{"formula": "orthorhombic Be1 S2 Te1 Zn2 (010)", "sg": "Imm2", "case": "slab thickness = 3.9 Å", "xc": "PBEsol", "EA [eV]": 2.57}
{"formula": "tetragonal C1 Cr2 N1 Nb2", "sg": "P4mm", "case": "W incorporated on the Nb sublattice (next to 4 C and 1 N), 1 out of 8", "xc": "r2SCAN+rVV10", "remark": "doubtful: it includes the strain energy of another functional's geometry", "ΔE_sub [eV]": 1.14}
{"formula": "beta-zirconium nitride chloride", "case": "free-standing 2D crystal, 1-layer", "xc": "r2SCAN+rVV10", "average electron effective mass [m0]": 0.54}
{"formula": "rhombohedral ordered InSe0.5S0.5", "sg": "R3m", "case": "free-standing 2D crystal, N = 3 layers", "xc": "LDA", "orientationally averaged effective hole mass (harmonic average) [m0]": 2.800}
{"formula": "delafossite CuInO2", "sg": "R-3m", "xc": "PBEsol", "unit-cell edge length a [Å]": 3.299, "c-axis lattice parameter [Å]": 17.37, "mass density [g/cm³]": 6.399, "nearest-neighbor distance averaged over all atoms [Å]": 1.922, "shortest interatomic distance d_min [Å]": 1.837, "measured": "a = 3.292, c = 17.388 Å (diffraction)"}
{"formula": "orthorhombic Co1 Ge1 Ni1 Si1 (010)", "sg": "Pmn21", "case": "slab thickness = 10.5 Å", "xc": "PBEsol", "electronic density of states near the Fermi level (within about 0.2 eV) [states/eV per atom]": 0.757}
{"formula": "InAlGa2As3Sb", "sg": "P1", "xc": "PBEsol", "unit-cell edge length a [Å]": 4.163, "lattice parameter b [Å]": 7.213, "c-axis lattice parameter [Å]": 7.220}
{"formula": "monoclinic ordered Ga0.6Al0.4N", "sg": "Cm", "case": "neutral Al-on-Ga antisite (site 3 of 3), 30 atoms per supercell, pure elements as reference", "xc": "SevenNet-0 (machine-learned potential)", "defect formation enthalpy ΔH_f [eV]": -1.86}
{"formula": "orthorhombic ordered Mo0.25W0.75S2", "sg": "Imm2", "case": "neutral W monovacancy (site 2 of 2), 24 atoms per supercell, pure elements as reference", "xc": "r2SCAN+D3(BJ)-ATM", "remark": "doubtful: it includes the strain energy of another functional's geometry", "defect formation enthalpy ΔH_f [eV]": 6.31}
{"formula": "tetragonal Mn1 Ni1 O2 (110)", "sg": "P4/mmm", "case": "slab thickness = 4.4 Å", "xc": "LDA", "remark": "not the ground state", "maximum site-projected spin moment [μB]": 4.238}
{"formula": "rutile-type rhodium dioxide", "case": "Al incorporated on the Rh sublattice, 1 out of 8", "xc": "PBE", "ΔE_sub [eV]": -4.95}
{"formula": "2H-WSSe", "case": "free-standing 2D crystal, N = 4 layers", "xc": "r2SCAN+D3(BJ)", "remark": "doubtful", "electron work function [eV]": 3.30}
{"formula": "orthorhombic ordered Cd0.25Mg0.5Zn0.25O", "sg": "Amm2", "xc": "PBEsol", "average electron effective mass [m0]": 0.25}
{"formula": "frohbergite (iron ditelluride)", "case": "(010) surface plane, slab thickness = 15.6 Å", "xc": "RPBE", "remark": "doubtful: it includes the strain energy of another functional's geometry", "surface energy [J/m²]": 0.66}
{"formula": "rhombohedral B2 N1 P1", "sg": "R3m", "xc": "HSE06@PBE", "computed band gap [eV]": 1.03}
{"formula": "monoclinic ordered InTe0.5Se0.5", "sg": "Cm", "case": "free-standing 2D crystal, N = 2 layers", "xc": "r2SCAN+rVV10", "remark": "doubtful", "EA [eV]": 4.33}
{"formula": "monoclinic Al3 As2 Y2 (001)", "sg": "C2/m", "case": "slab thickness = 7.0 Å", "xc": "LDA", "remark": "doubtful: it includes the strain energy of another functional's geometry", "surface energy [J/m²]": 0.84}
{"formula": "trechmannite (AgAsS2)", "case": "neutral S-on-As antisite, 24 atoms per supercell", "xc": "PBEsol", "mean outward NN displacement Δr around the defect [Å]": 0.095, "largest host-atom relaxation distance [Å]": 0.433}
{"formula": "tetragonal stannous fluoride", "case": "In incorporated on the Sn sublattice, 1 out of 8", "xc": "PBEsol", "unit-cell edge length a [Å]": 5.051, "c-axis lattice parameter [Å]": 8.120, "average bond length at the dopant site (4 nearest neighbors) [Å]": 2.191, "volume change per atom [%]": -1.510}
{"formula": "tetragonal Br4 Cd2 F2 Zn1", "sg": "I4/mmm", "xc": "LDA", "average electron effective mass [m0]": 0.25}
{"formula": "WC-type niobium nitride (11-20)", "case": "slab thickness = 4.4 Å", "xc": "PW91", "electron work function [eV]": 3.47, "measured": "NbN (phase not stated): work function = 3.92 eV"}
{"formula": "tetragonal In3 Mg1 (100)", "sg": "I4/mmm", "case": "slab thickness = 4.6 Å", "xc": "PBE+D3(BJ)", "remark": "doubtful: it includes the strain energy of another functional's geometry", "surface energy [J/m²]": 0.75}
{"formula": "triclinic ordered Hf0.5Ti0.5Br0.5Cl3.5", "sg": "P1", "xc": "PET-MAD-S 1.6+D3(BJ) (machine-learned potential)", "K_0 [GPa]": 12}
{"formula": "cubic Sn3 Y1 (111)", "sg": "Pm-3m", "case": "slab thickness = 13.3 Å", "xc": "LDA", "remark": "doubtful", "electronic density of states near the Fermi level (within about 0.2 eV) [states/eV per atom]": 0.489}
{"formula": "orthorhombic Si4 Ta1 Ti3", "sg": "Pmmm", "case": "Zr incorporated on the Ti sublattice (site 2 of 3), dopant: Zr, 16.7%", "xc": "rSCAN", "electronic density of states near the Fermi level (within about 0.4 eV) [states/eV per atom]": 0.529}
{"formula": "In2Ga4AsSb5", "sg": "Pm", "xc": "PET-MAD-S 1.6 (machine-learned potential)", "formation enthalpy [eV per atom]": -0.22}
{"formula": "tetragonal lithium aluminate (LiAlO2)", "sg": "P41212", "case": "Mg incorporated on the Li sublattice, 1 out of 8", "xc": "PBEsol", "ΔE_sub [eV]": 1.82}
{"formula": "wurtzite lithium chloride (10-10)", "case": "slab thickness = 13.6 Å", "xc": "r2SCAN", "EA [eV]": 1.37}
{"formula": "tetragonal Sb1 Te1 Th1 (100)", "sg": "P4/nmm", "case": "slab thickness = 6.6 Å", "xc": "r2SCAN+SOC", "electronic density of states near the Fermi level (within about 0.2 eV) [states/eV per atom]": 0.442}
{"formula": "rhombohedral ordered Hf0.5Zr0.5C", "sg": "R-3m", "case": "neutral Hf-on-Zr antisite, 28 atoms per supercell", "xc": "PBE", "mean outward NN displacement Δr around the defect [Å]": -0.013, "largest host-atom relaxation distance [Å]": 0.013}
{"formula": "trigonal ordered In0.5Al0.5N (11-20)", "sg": "P3m1", "case": "slab thickness = 9.9 Å", "xc": "HSE06@PBE", "computed lowest direct band-gap energy E_dir [eV]": 2.079, "measured": "In0.5Al0.5N (alloy, wurtzite, P63mc): optical gap = 2.56 eV (film, sputtered on sapphire, degenerate n-type 10^20-10^21 cm-3, Burstein-Moss shifted)"}
{"formula": "trigonal ordered Sc0.5In0.5N", "sg": "P3m1", "case": "C incorporated on the N sublattice (next to 3 In and 1 Sc), +3.6% (0001) epitaxial strain, dopant fraction 1/18", "xc": "LDA", "computed HOMO-LUMO gap [eV]": 0.165}